NiSe (Fm-3m, cubic) / HISS / volume 14.8 Å³ per atom; vs measured: NiSe (P63/mmc): volume = 15.55 Å³/atom (diffraction)
Al<sub>2</sub>B<sub>3</sub>N<sub>5</sub> (I-4m2, tetragonal), biaxially strained by +1% in the (100) plane / PET-MAD-S 1.6 (machine-learned potential) / volume 7.7 Å³ per atom
YH<sub>2</sub>S<sub>2</sub>Cl (P2<sub>1</sub>/m, monoclinic) / r2SCAN / formation energy -1.35 eV per atom
Sn<sub>2</sub>SO<sub>2</sub> (Cm, monoclinic) / GW (G0W0@HSE06) / calculated band gap 2.71 eV
NaICl<sub>2</sub> (C2/c, monoclinic) / HSE06 / volume 32.1 Å³ per atom
CaBi2HfO6 (R3) / r2SCAN / volume 15.0 Å³ per atom
Ba<sub>2</sub>BiSbO<sub>6</sub> (R-3, rhombohedral) / SevenNet-l3i5+D3(BJ) (machine-learned potential) / formation energy -2.15 eV per atom
InGa<sub>5</sub>As<sub>6</sub> (P31m, trigonal), +1.5% axial strain in the [11-20] direction / DD-RSH-CAM / calculated band gap 0.95 eV
Ni7Hg (Fm-3m) / SCAN / calculated band gap 0.00 eV
GaAl<sub>3</sub>N<sub>2</sub>P<sub>2</sub> (Pm, monoclinic) / MACE-MPA-0 (machine-learned potential) (remark: without LO-TO splitting) / highest zone-center phonon 568 cm⁻¹
BaSr<sub>4</sub>O<sub>5</sub> (C2/m, monoclinic) / vdW-DF-cx / volume 17.9 Å³ per atom
Mg<sub>3</sub>Ir<sub>2</sub>RuIn<sub>3</sub> (P-62m, hexagonal) / r2SCAN / formation energy -0.15 eV per atom
SnGeSi (P3m1, trigonal), biaxially strained by +2% in the (0001) plane, cell otherwise fixed / HSE06 / energy relative to the unstrained cell 10.07 meV/atom / mean in-plane stress, positive in tension 2.986 GPa
CsIBr<sub>2</sub> (R-3m, rhombohedral) / AM05 / lowest optical phonon at the zone centre (negative if imaginary) 29.72 cm⁻¹
Li<sub>3</sub>PS<sub>4</sub> (I-42m, tetragonal) / r2SCAN / volume 19.5 Å³ per atom
CsRbSrS<sub>2</sub>O<sub>8</sub> (R3m, rhombohedral) / HISS / calculated smallest direct gap 8.592 eV
MnGaGe (P4/nmm, tetragonal), -0.8% axial strain in the [100] direction / PBEsol (remark: without LO-TO splitting) / highest zone-center phonon 279 cm⁻¹
Y<sub>3</sub>GaSe<sub>2</sub> (Immm, orthorhombic), biaxially strained by +2% in the (001) plane, cell otherwise fixed / r2SCAN / mean distance to the nearest neighbour 2.930 Å / shortest distance from Se to its first shell of neighbours 2.953 Å / longest distance from Se to its first shell of neighbours 2.969 Å
MgIn<sub>2</sub>P<sub>2</sub> (P6<sub>3</sub>/mmc, hexagonal) / r2SCAN / density 4.595 g/cm³ / mean distance to the nearest neighbour 2.637 Å / lattice constant a 3.937 Å / lattice constant c 17.00 Å / mean distance from the Mg site to its 6 nearest neighbours 2.767 Å
InAl2NAs2 (Cm) / r2SCAN / density 4.760 g/cm³ / mean distance to the nearest neighbour 2.155 Å / lattice constant a 12.69 Å / lattice constant b 3.744 Å / lattice constant c 5.323 Å / β of the conventional cell 113.4 °
Si5C3Ge2 (I-4m2) / WC / density of states within about 0.2 eV of the Fermi level 0.161 states/eV per atom
Mg<sub>6</sub>AgGa (I4/mmm, tetragonal) / OFR2 / volume 19.9 Å³ per atom
SnSi4C5 (Imm2) / r2SCAN / lattice constant a 3.166 Å / lattice constant b 15.91 Å / lattice constant c 4.490 Å / density 4.275 g/cm³ / mean distance to the nearest neighbour 1.904 Å
LuAlBr<sub>6</sub> (C2, monoclinic) / optB88-vdW / volume 30.3 Å³ per atom